Computed values

## AuIn2 (Fm-3m), at 4 GPa
WC results
volume: 22.6 Å³/atom
experiment: AuIn2 (Fm-3m) at ambient pressure: volume 22.91 Å³/atom (diffraction)

## defect chalcopyrite ZnGa2S4 (I-4)
GGA-PBEsol results
second-order elastic constant C13: 37.11 GPa
second-order elastic constant C33: 77.66 GPa
second-order elastic constant C44: 42.61 GPa
Poisson's ratio (Hill): 0.239
polycrystalline P-wave velocity: 4.790 km/s
transverse wave speed cT in a polycrystalline solid: 2.807 km/s

## Mg3InC (Pm-3m, cubic)
r2SCAN meta-GGA results
remark: without LO-TO splitting
highest-frequency Γ mode without LO–TO splitting: 511 1/cm

## B2 ruthenium aluminide
GGA-PBEsol results
intrinsic resistivity at 300 K: 6.7 μΩ·cm
experiment: resistivity 14.3 μΩ cm (polycrystal, 300 K, van der Pauw)

## L12 ScAl3 (Pm-3m), at 5 GPa
GGA-PBEsol results
lowest zone-center optical phonon frequency (negative if imaginary): 261.4 1/cm
e-ph coupling constant: 0.172
mean free path of electrons at 300 K: 25.98 nm

## ordered Ga0.25Al0.75N (R-3m, rhombohedral)
PET-MAD-S 1.6 (machine-learned potential) results
volume: 8.5 Å³/atom

## ordered Ta0.5Nb0.5C (P4/mmm, tetragonal)
r2SCAN meta-GGA results
ΔHf: -0.72 eV per atom

## AgInSe2 (silver indium selenide) (R-3m, rhombohedral)
GGA-PBE results
volume: 23.0 Å³/atom
experiment: AgInSe2 (I-42d): volume 27.00 Å³/atom (diffraction)

## RhCuAg2 (P4/mmm, tetragonal)
GGA-PBEsol results
ρ: 10.93 g/cm^3
average nearest-neighbor distance: 2.695 angstrom
lattice constant a: 2.717 angstrom
lattice constant c: 7.867 angstrom
mean Ag-site bond distance (CN = 8): 2.702 angstrom

## anti-CdI2-type tantalum hemicarbide, -3.6% biaxial strain in the (0001) plane
WC results
DOS within ~0.2 eV of EF: 0.217 states/eV per atom

## TiSiC2 (R3m, rhombohedral)
PET-MAD-S 1.6+D3(BJ) (machine-learned potential) results
compression modulus: 188 GPa

## beta-cristobalite silica (I-42d, tetragonal), -3% biaxial strain in the (001) plane
PBE+D3(BJ) results
theoretical lowest direct band-gap energy E_dir: 6.770 eV
experiment: unstrained SiO2 (P42/mnm): optical gap 8.75 eV (single crystal, 290 K, optical absorption threshold)

## LaCo2B2 (I4/mmm, tetragonal), +2% uniaxial strain along [001]
GGA-PBEsol results
ρλ figure of merit for c-axis transport: 11.18 10⁻¹⁶ Ω m²
E_strained − E_unstrained: 2.529 meV per atom
axial stress under uniaxial loading (tensile positive): 3.149 GPa

## NiCuAl (P3m1, trigonal)
r2SCAN meta-GGA results
second-order elastic constant C13: 93.43 GPa
second-order elastic constant C33: 308.8 GPa
second-order elastic constant C44: 57.83 GPa
direction-averaged Drude plasma frequency: 6.052 eV
ab-plane unscreened plasma frequency: 5.505 eV
bare c-axis plasma frequency ωp,c: 7.018 eV

## antifluorite magnesium stannide
GGA-PBEsol results
remark: without LO-TO splitting
highest-frequency Γ mode without LO–TO splitting: 217 1/cm
experiment: highest zone-centre phonon 221 cm⁻¹ (antifluorite, ceramic, 300 K, Raman spectroscopy)

## cubic gallium phosphide, -2.25% biaxial strain in the (001) plane, other dimensions held
GFN1-xTB (tight binding) results
E_strained − E_unstrained: 11.67 meV per atom
mean biaxial stress (tension positive): -3.848 GPa